Simulation summary

Y2AuO4 (space group No. 139) was studied in DFT (PBEsol), where its V/N equals 13.3 Å^3/atom.

Within DFT (PBEsol), RuPtPdNi (space group No. 47) is found to have a V/N of 13.4 Å^3/atom.

GaAlB3N5 (space group No. 160) (+1.5% (11-20) biaxial strain) was studied in PET-OMat-S (machine-learned potential), where its V/N equals 8.1 Å^3/atom.

Within PET-OMAD-S (machine-learned potential), BaMoO3 (space group No. 221) (pressurized to 20 GPa) is found to have a V/N of 11.9 Å^3/atom.

Within DFT (PBEsol), BaTeF6 (space group Fdd2) (+2% uniaxial strain along [010]) is found to have a V/N of 16.0 Å^3/atom. In experiments on unstrained BaTeF6 (Fdd2), the volume is 16.11 Å³/atom (diffraction).

Within DFT (LDA), SnGe (space group F-43m) is found to have a V/N of 28.2 Å^3/atom.

Within DFT (PBEsol), ScIrSi3 (space group No. 107) (+1.5% [110] uniaxial strain) is found to have a V/N of 16.2 Å^3/atom.

AlScO3 (space group No. 12) (pressurized to 12 GPa) was studied in DFT (PBE), where its V/N equals 9.7 Å^3/atom. In the lab, AlScO3 (Pnma) at ambient pressure shows a volume of 9.30 Å³/atom (diffraction).

CsTlBrF2 (space group No. 44) (+1% [001] uniaxial strain) was studied in DFT (PBE), where its V/N equals 29.5 Å^3/atom.

Al4N3F3 (space group No. 5) (+1% (001) biaxial strain) was studied in PET-OMAD-S+D3(BJ) (machine-learned potential), where its V/N equals 9.7 Å^3/atom.

Within r2SCAN+rVV10, hexagonal perovskite cesium magnesium chloride (+0.75% [0001] uniaxial strain) is found to have a V/N of 27.4 Å^3/atom.

calcium hexaboride (space group No. 221) was studied in DFT (r2SCAN), where its V/N equals 10.1 Å^3/atom. In the lab, CaB6 (Pm-3m) shows a volume of 10.21 Å³/atom (diffraction).